{"formula": "In2SeS", "sg": "Cm", "case": "-1% uniaxial strain along [010]", "xc": "r2SCAN+D3(BJ)", "remark": "doubtful: two programs disagree under rev-vdW-DF2", "c lattice constant [angstrom]": 4.696}
{"formula": "MgInAlSe4", "sg": "I-4, no. 82", "case": "under biaxial strain of +1% in the (110) plane", "xc": "r2SCAN", "c lattice constant [angstrom]": 11.05, "density ρ [g/cm^3]": 4.108, "nearest-neighbor distance averaged over all atoms [angstrom]": 2.456, "d_min(In–first shell) [angstrom]": 2.605, "longest In–neighbour distance in the first coordination sphere [angstrom]": 2.611, "lattice strain perpendicular to the (110) planes [%]": -0.721}
{"formula": "stannite Cu2CdSnS4", "sg": "I-42m", "case": "+2.4% uniaxial strain along [100]", "xc": "r2SCAN", "c lattice constant [angstrom]": 10.79, "density ρ [g/cm^3]": 4.744, "nearest-neighbor distance averaged over all atoms [angstrom]": 2.360, "d_min(Cd–first shell) [angstrom]": 2.550, "longest Cd–neighbour distance in the first coordination sphere [angstrom]": 2.550, "mean ε_trans [%]": -0.961, "experimental value": "unstrained Cu2CdSnS4 (stannite, I-42m): a = 5.586, c = 10.834 Å (300 K); unstrained Cu2CdSnS4 (tetragonal, I-42m): density 4.75 g/cm³ (experimental)"}
{"formula": "kesterite-type Cu2ZnGeS4", "case": "under biaxial strain of +1.5% in the (110) plane", "xc": "HSE06", "c lattice constant [angstrom]": 10.72, "density ρ [g/cm^3]": 4.231, "nearest-neighbor distance averaged over all atoms [angstrom]": 2.284, "d_min(Zn–first shell) [angstrom]": 2.354, "longest Zn–neighbour distance in the first coordination sphere [angstrom]": 2.363, "lattice strain perpendicular to the (110) planes [%]": -1.029, "experimental value": "unstrained Cu2ZnGeS4 (I-4): a = 5.342, c = 10.51 Å (X-ray diffraction); unstrained Cu2ZnGeS4 (orthorhombic wurtz-stannite, Pmn21): density 4.35 g/cm³ (calculated from X-ray cell)"}